Calculations on Y₂PdMn₃Ga₄ intermetallic (P-4m2, tetragonal) with PET-OMat-S (machine-learned potential) yield a minimum optical phonon frequency ω_min at the Γ point (imaginary modes negative) of 63.04 cm⁻¹.
Calculations on PbCuPt2O6 (Cmmm) (on the lattice of PbPdPt2O6) with r2SCAN yield a DOS near E_F (about ±0.2 eV) of 0.418 states/eV per atom, a spin polarisation of the electronic states near the Fermi level of -40.12 % and a highest spin magnetic moment among all atomic sites of 0.410 Bohr magnetons.
Calculations on Fe (Fm-3m, cubic) (+0.5% strain applied along the [111] axis) with PBEsol (remark: doubtful) yield a net spin moment of 0.43 μ_B/atom. Experiment gives unstrained Fe (bcc, Im-3m) a saturation moment per atom of 2.2 μB (0 K).
With r2SCAN, we obtain for In2S3 (Cm) (remark: doubtful) a harmonic average of the effective mass of holes over crystal directions of 1.464 mₑ.
With r2SCAN, we obtain for Pt2Cu3Al5 (P4/mmm) (+3.6% uniaxial strain along [110]) a mean transverse normal strain of -1.051 %.
With PET-OMat-S (machine-learned potential), we obtain for Co₂Ga₂Ge (cobalt gallium germanide) (P-3m1, trigonal) (biaxial ε_∥ = -1%, (0001) plane) a cell volume per atom of 13.6 Å3/atom.
With LDA, we obtain for BaIn2O4 (I4/mmm) a CBM effective mass of 0.27 mₑ.
With HSE06, we obtain for CsKLiSb (cesium potassium lithium antimonide) (P2₁/m, monoclinic) (fixed CsRbLiSb cell) a computed E_g (direct) of 1.689 eV and a harmonic average of the effective mass of holes over crystal directions of 2.009 mₑ.
Calculations on wurtzite ZnTe (P6₃mc, hexagonal) (+2% strain applied along the [11-20] axis) with AM05 yield a CBM effective mass of 0.09 mₑ. When unstrained ZnTe (F-43m) is measured, the electron mass is 0.13 m_e.
Calculations on LaNiO₃ (lanthanum nickel oxide) (Imma, orthorhombic) with PBEsol+DMFT yield a largest long-lived d-shell local moment in the paramagnetic state of 0.535 Bohr magnetons, a maximum instantaneous local moment of a d shell of 1.342 Bohr magnetons and a quasiparticle mass enhancement factor m*/m_b of 2.605.
With HSE06, we obtain for YTaN₂O (P4mm, tetragonal) (under 10 GPa pressure) a K_0 of 201 GPa.
Calculations on Ta₂Ir₅RuGe₄ (tantalum iridium ruthenium germanide) (I4/mmm, tetragonal) ((001) in-plane biaxial strain of +2.4%, no out-of-plane cell relaxation) with mBEEF yield a DOS near E_F (about ±0.4 eV) of 0.541 states/eV per atom.
Calculations on Ba₂OHI (P1, triclinic) with r2SCAN yield a computed band gap of 2.74 eV.
With HSE06+D3(BJ), we obtain for Zr₄S₅Te₃ (Pm, monoclinic) (remark: doubtful: it includes the strain energy of another functional's geometry) a ΔE_f of -1.51 eV atom⁻¹.
With rev-vdW-DF2, we obtain for Hf₃SnS₇Se (P3m1, trigonal) a K_0 of 37 GPa.
Calculations on PbCd₂S₃ (lead cadmium sulfide) (P3m1, trigonal) with MS0 yield a ΔE_f of -0.52 eV atom⁻¹.